First-principles data

Compound & Symmetry & System & experimental value & Functional & Remark & Computed minimum direct band gap [eV] \\
\hline
orthorhombic perovskite InYO$_{3}$ & - & (0 0 1) surface plane, thickness t = 10.9 Å & - & HSE06 & - & 3.369 \\
In$_{3}$Se$_{2}$S$_{2}$ & C2/m, #12 & (0 1 0) surface plane, thickness t = 7.7 Å & - & TASK & - & 2.746 \\
arsenopyrite-type RhP2 & P21/c & (100) surface, 10.6 Å film & - & PBEsol & doubtful: the gap is so narrow that the bands may be crossed or inverted & 0.150 \\
Zn$_{5}$SSe$_{2}$Te$_{2}$ & Cm, #8 & (0 1 0) surface plane, thickness t = 6.1 Å & - & SOGGA & - & 1.882 \\
cubic Mg$_{2}$Ge & - & (1 1 0) surface plane, thickness t = 13.5 Å & bulk Mg2Ge (Fm-3m): smallest direct gap = 1.64 eV & LDA & - & 0.382 \\
SnRbTe$_{2}$S & P-1, #2 & - & - & HISS & - & 1.863 \\
anti-B-sesquioxide-type Mg$_{3}$N$_{2}$ & C2/m, #12 & (1 0 0) surface plane, thickness t = 15.3 Å & bulk Mg3N2 (Ia-3): band gap = 2.8 eV & r2SCAN+rVV10 & - & 1.073 \\
CdPb$_{3}$SeTe$_{3}$ & Cm, #8 & (0 1 0) surface plane, thickness t = 8.8 Å & - & HSE06 & - & 1.489 \\
LaRb$_{2}$CsF$_{6}$ & C2/m, #12 & (0 1 0) surface plane, thickness t = 14.0 Å & - & r2SCAN & - & 5.970 \\
GeO & Imm2, #44 & freestanding sheet, 1L & - & LDA & - & 2.945 \\
AlGa$_{4}$InSb$_{6}$ & Cm, #8 & - & - & HSE06 & - & 0.842 \\
Ge$_{2}$Si & C2, #5 & - & - & HISS & - & 1.651 \\
Al$_{2}$SrTe$_{4}$ & I422, #97 & (1 0 0) surface plane, thickness t = 12.3 Å & - & HSE06 & - & 2.608 \\
PbSr$_{4}$S$_{5}$ & I4/mmm, #139 & (1 0 0) surface plane, thickness t = 4.2 Å & - & HISS & - & 3.355 \\
SnMg$_{3}$Se$_{4}$ & I-42m, #121 & (1 0 0) surface plane, thickness t = 6.1 Å & - & MS0 & - & 1.343 \\
HfZrTiS6 & Cm & - & - & rev-vdW-DF2 & - & 0.550 \\